First-principles data

## Pb3Se2Te (0 0 1) surface (Immm), 19.8 Å film
LAK results
remark: doubtful: it includes the strain energy of another functional's geometry
surface energy: 0.34 J/m²

## Al2PAs (R3m), S substituting for As, under +1.2% of biaxial strain in the (0001) plane ({111} on the underlying cubic axes), 1 in 7
SevenNet-0+D3(BJ) (machine-learned potential) results
substitution energy: -0.93 eV

## β-tin Ge (I41/amd)
DFT (PBEsol) results
lattice constant a: 5.116 Å
lattice constant c: 2.809 Å
density: 6.562 g/cm³
mean distance to the nearest neighbour: 2.653 Å
mean distance from Ge to its 6 nearest neighbours: 2.705 Å
measured: Ge (α, Fd-3m): density 5.32 g/cm³

## C14 Mg2Y (P63/mmc), neutral Y vacancy, 36-atom cell, Y-rich
PET-OMat-S (machine-learned potential) results
formation energy: 1.54 eV

## Hf3TiC2N2 (1 1 0) surface (P4mm), 6.8 Å film
vdW-DF-C09 results
work function: 3.10 eV

## Zr3CN, (0001) film, about 10 Å thick
DFT (PBEsol) results
work function: 4.63 eV

## MoSTe (Cm), freestanding sheet, 1 layer
PET-OMAD-S+D3(BJ) (machine-learned potential) results
cleavage energy: 0.87 J/m²

## ZrNbN2 (P-6m2), C_N, 1 in 18
DFT (r2SCAN) results
substitution energy: 1.49 eV

## cubic spinel zinc indate, neutral V_In, 28-atom cell
PBE+D3 results
net spin moment of the cell: 3 μB
largest spin moment on one atom: 0.267 μB

## MnCdV2O7 (C2)
LDA+U results
magnetic moment: 0.45 μB per atom

## ordered Hf0.5Ti0.5C (1 1 0) surface (P4/mmm), 6.7 Å film
DFT (PBEsol) results
surface energy: 1.88 J/m²

## GaAl3O6 (R3), neutral O vacancy (site 1 of 2), 40-atom cell, from the pure elements
MACE-MPA-0 (machine-learned potential) results
formation energy: 6.21 eV

## Li2TaNbO6 (R3), neutral V_Li (site 2 of 2), 40-atom cell
DFT (PBEsol) results
computed widest gap near the Fermi level: 3.362 eV
computed gap between filled and empty levels: 0.000 eV

## L12 MnNi3 (1 1 1) surface, 6.2 Å film
DFT (PBE) results
surface energy: 2.01 J/m²

## ordered GaSe0.5S0.5 (P-6m2), P_S, 1 in 8
PBE0 results
computed widest gap near the Fermi level: 1.554 eV
computed gap between filled and empty levels: 0.000 eV

## GeSb2Te4 (GST124) (R-3m), Sn_Sb, 1 in 8
DFT (r2SCAN) results
remark: doubtful: it includes the strain energy of another functional's geometry
substitution energy: -0.40 eV

## Ru2PtNi (1 1 0) surface (Pmmm), 8.7 Å film
MACE-MPA-0 (machine-learned potential) results
surface energy: 1.92 J/m²

## HfBr4 (P2/c)
r²SCAN+D3(BJ) results
mean distance from Hf to its 6 nearest neighbours: 2.624 Å

## ordered WSe1.75Te0.25 (P3m1), I_Se (site 2 of 7), 1 in 28
DFT (r2SCAN) results
remark: doubtful: it includes the strain energy of another functional's geometry
substitution energy: 2.23 eV

## HfMoFe2Sb2 (11-20) surface (R3m), 8.4 Å film
PET-OMat-S (machine-learned potential) results
surface energy: 1.57 J/m²

## GaAl2N3 (Cmc21)
HSE06@PBE results
computed smallest direct gap: 4.762 eV
measured: GaAl2N3 (alloy, P63mc): band gap 4.87 eV (film, optical transmittance and reflectance)

## cubic diamond (carbon)
hybrid DFT (HSE06) results
computed band gap: 5.28 eV
measured: band gap 5.47 eV (diamond)

## TiO2 (titania) (Pnma), (0 0 1) facet, 18.0 Å film
DFT (PBEsol) results
mean distance to the nearest neighbour: 1.832 Å
distance between the film's outermost nuclei: 16.86 Å
shortest distance between two atoms: 1.771 Å

## α-GeTe (R3m), (11-20) surface, 12.7 Å film
DFT (PBE) results
electron affinity: 4.10 eV
measured: GeTe (R3m): electron affinity 4.2 eV (2e+20 carriers per cm³, from Al-Al2O3-GeTe junction, tunnelling)

## SrCaSi (1 0 0) surface (Pnma), 8.1 Å film
PET-OMAD-S (machine-learned potential) results
surface energy: 0.60 J/m²

## NaCdO2 (R-3m), Mn_Cd, 14.3% Mn
PW91 results
density of states within about 0.4 eV of the Fermi level: 0.526 states/eV per atom
spin polarisation near the Fermi level: -68.40 %
net spin moment of the cell: 1.996 μB
largest spin moment on one atom: 2.034 μB

## zinc-blende Si0.5Ge0.5 (1 1 0) surface (F-43m), 9.8 Å film, hydrogen-capped
HSE06@PBE results
ionization energy: 4.90 eV

## Ga4LuIn3O12 (R3)
SevenNet-l3i5 (machine-learned potential) results
formation energy: -1.85 eV per atom

## trigonal tellurium, neutral V_Te, 27-atom cell, from the pure elements
PET-OMAD-S (machine-learned potential) results
remark: doubtful: it includes the strain energy of another functional's geometry
formation energy: 0.74 eV
measured: Te (P3121): vacancy formation energy 0.8 eV (single crystal, approximate, from quenched-in acceptor concentration attributed to vacancies, quenching)

## Al6P2AsSb3 (Pmm2), neutral Al_P (site 2 of 2), 24-atom cell
DFT (PBE) results
remark: doubtful: the moment doesn't fit the electron count, so bands are partly filled on this k-mesh
net spin moment of the cell: 0.733 μB
largest spin moment on one atom: 0.064 μB

## ThWB4 (Cmmm), Mo substituting for W, 1 in 4
DFT (PBEsol) results
substitution energy: -0.22 eV

## CuZn (R-3m), neutral V_Cu, 32-atom cell, Cu-rich
DFT (PBEsol) results
formation energy: 1.01 eV